LaSi2Sb in P4/mmm; BLYP; calculated band gap 0.0 eV
Ge5C3 in I-42m; rSCAN; calculated band gap 0.5 eV
stannite-type copper zinc tin sulfide, -1.5% uniaxial strain along [100]; r2SCAN0; calculated band gap 2.0 eV
rhombohedral indium gallium zinc oxide in R3m; HSE06; calculated band gap 3.0 eV [experimental value: InGaZnO4 (R-3m): band gap = 3.5 eV (single crystal)]
trigonal Hg3S2Te in P3m1, on the lattice of Cd3S2Te; rSCAN; calculated band gap 0.0 eV
orthorhombic YCu2Ag2Zn2 in Imm2; HSE06; calculated band gap 0.0 eV
MgInGa4S8 in F-43m, -1% uniaxial strain along [111]; PBEsol+D3(BJ); calculated band gap 0.0 eV
rhombohedral AgErTe2 in R-3m; HSE06 (remark: doubtful); calculated band gap 1.6 eV
orthorhombic BaSeS in Cmcm; r2SCAN+D3(BJ); calculated band gap 1.3 eV
cubic Ti4PdPt3Ge4 in P-43m; r2SCAN; calculated band gap 1.1 eV
orthorhombic Ba4BiAsO8 in Cmmm, -0.75% uniaxial strain along [100]; HISS+SOC; calculated band gap 3.1 eV
orthorhombic LiInSeS in I212121; HSE06; calculated band gap 2.9 eV
BaSr2Pb3S6 in C2/m; HSE06; calculated band gap 2.5 eV
trigonal MgPb3Sn2Te6 in P3m1; r2SCANh; calculated band gap 0.9 eV
Si2GeSn in Cm, -1% uniaxial strain along [010]; HSE06; calculated band gap 0.4 eV
monoclinic ordered Ga0.25Al0.75N in C2/m; DD-RSH-CAM; calculated band gap 5.4 eV [experimental value: Ga0.25Al0.75N (alloy, wurtzite, P63mc): band gap = 5.25 eV (film, 300 K, deep-UV photoluminescence)]